Calculated properties

formula, symmetry, system, method, remark, result, measured
Al4PAsSb2, Pmm2, -, MS1, -, harmonic average of the effective mass of holes over crystal directions 0.270 m_0, -
RbHS, "Cmcm, No. 63", +2% biaxial strain in the (001) plane, RS-DDH, -, calculated smallest valence-to-conduction band gap at the same k-point 5.704 eV, -
Pd3Zn, "R-3m, No. 166", -, DFT (PBEsol), -, cell volume per atom 14.2 Å³/atom, -
Ta2WMoSe8, "P3m1, No. 156", -, rVV10, -, E_form -0.62 eV atom⁻¹, -
Cu2CdSnSSe3, "Cm, No. 8", -, DFT (r2SCAN), -, lattice parameter along the a axis 8.171 angstrom; b-axis length 8.183 angstrom; c-axis lattice parameter 6.965 angstrom; theoretical density 5.501 g/cm^3; mean NN distance 2.396 angstrom; conventional-cell β 125.6 °, -
In3B2P2As3, R3m, -, DFT (PBEsol), -, calculated band gap E_g 0.00 eV, -
Sr4PBiO, I4mm, -, hybrid DFT (HSE06), -, E_form -1.62 eV atom⁻¹, -
Bi2Ti4O11, C2/m, -2% biaxial strain in the (001) plane, DFT (PBEsol), -, cell volume per atom 11.9 Å³/atom, unstrained Bi2Ti4O11 (C2/m): volume = 12.24 Å³/atom (diffraction)
HfTi4Mn, "C2/m, No. 12", -, DFT (PBEsol), -, cell volume per atom 16.1 Å³/atom, -
Ga2Al4P5As, P3m1, -, DD-RSH-CAM, -, calculated band gap E_g 2.19 eV, -
AgCuAsO4, "I-4, No. 82", -, hybrid DFT (HSE06), doubtful: it relaxed to a cell whose proportions differ from the given one's by over 8%, E_form -0.89 eV atom⁻¹, -
Hg5Se4Te, R3m, -, DFT (PBEsol), -, second-order elastic constant C44 12.10 GPa; Poisson's ratio (Voigt–Reuss–Hill average) 0.371; polycrystalline longitudinal sound velocity 2.900 km s⁻¹; transverse sound velocity v_t of the polycrystalline aggregate 1.315 km s⁻¹; Debye temperature (elastic) 142.2 K, -
TaNbWC3, "Fmm2, No. 42", -, WC, -, electronic density of states near the Fermi level (within about 0.4 eV) 0.396 states/eV per atom, -
Sr3S2Te, "P-3m1, No. 164", -, PBEsol+D3(BJ), -, calculated band gap E_g 1.29 eV, -
ZrTa2, "Fd-3m, No. 227", -, PET-MAD-S 1.6 (machine-learned potential), -, E_form -0.08 eV atom⁻¹, -
NiCuTe, F-43m, at 5 GPa, hybrid DFT (HSE06), -, wavenumber of the lowest-lying optical phonon at the Brillouin zone centre (negative if imaginary) 130.4 cm⁻¹, -
HfCu3S4, "P-43m, No. 215", -, mBEEF, -, electronic density of states near the Fermi level (within about 0.2 eV) 1.083 states/eV per atom, -
BiGaSO6, "P312, No. 149", -, r2SCAN0, -, calculated smallest valence-to-conduction band gap at the same k-point 4.713 eV, -
LiFeSn2O6, "R3, No. 146", -, r2SCAN+rVV10, not the ground state, harmonic average of the effective mass of holes over crystal directions 1.903 m_0; largest on-site spin moment 4.058 Bohr magnetons, -
NbZr2SiC4, "P3m1, No. 156", -, MACE-MPA-0 (machine-learned potential), -, modulus of rigidity (Hill average) 33.32 GPa; E_Hill 93.19 GPa; second-order elastic constant C11 202.8 GPa; second-order elastic constant C12 131.4 GPa; second-order elastic constant C13 122.4 GPa; second-order elastic constant C33 219.0 GPa, -
NaSr2O6I, "R-3, No. 148", -, PBEsol+D3(BJ), -, E_form -2.05 eV atom⁻¹, -
Hf3SnO8, "I-42m, No. 121", +3.6% biaxial strain in the (001) plane, hybrid DFT (HSE06), -, calculated smallest valence-to-conduction band gap at the same k-point 4.885 eV, -
rock-salt CaTe, "Fm-3m, No. 225", -1.2% biaxial strain in the (001) plane, PET-OMat-S (machine-learned potential), -, strain energy 2.896 meV/atom; mean in-plane stress σ_∥ (positive = tensile) -1.209 GPa, -
ZrAl2, "P6/mmm, No. 191", -4.5% uniaxial strain along [1-100], AM05, -, electronic density of states near the Fermi level (within about 0.2 eV) 0.374 states/eV per atom; avg. Fermi velocity v_F 6.398 10⁵ m/s; axial stress under uniaxial loading (tensile positive) -10.11 GPa, -
Al2Ga2AsSb3, "Pmm2, No. 25", -, PET-MAD-S 1.6 (machine-learned potential), -, incompressibility 54 GPa, -
RbLiCdS2, "I-4m2, No. 119", -, DFT (r2SCAN), -, static dielectric constant κ 10.2, -
Cs2Y2MgZnSe6, "Amm2, No. 38", -, DFT (PBEsol), -, wavenumber of the lowest-lying optical phonon at the Brillouin zone centre (negative if imaginary) 32.85 cm⁻¹; mean clamped-ion dielectric constant 5.427; directionally averaged long-wavelength refractive index 2.330, -
Mg2BrI3, Pm, -1.5% uniaxial strain along [010], rVV10, -, cell volume per atom 32.8 Å³/atom, -
BeCd2O3, "Imm2, No. 44", -, MACE-MPA-0+D3(BJ) (machine-learned potential), without LO-TO splitting, highest optical phonon frequency at Γ 726 cm⁻¹, -
rock-salt TaC, "Fm-3m, No. 225", -0.5% biaxial strain in the (110) plane, hybrid DFT (HSE06), -, cell volume per atom 10.9 Å³/atom, unstrained TaC (Fm-3m): volume = 11.04 Å³/atom (diffraction)
SrLuSb, "I4/mmm, No. 139", -, DFT (r2SCAN), -, wavenumber of the lowest-lying optical phonon at the Brillouin zone centre (negative if imaginary) 72.09 cm⁻¹, -
HfZrNb2Ge2, "I4mm, No. 107", -, WC+SOC, -, calculated band gap E_g 0.00 eV, -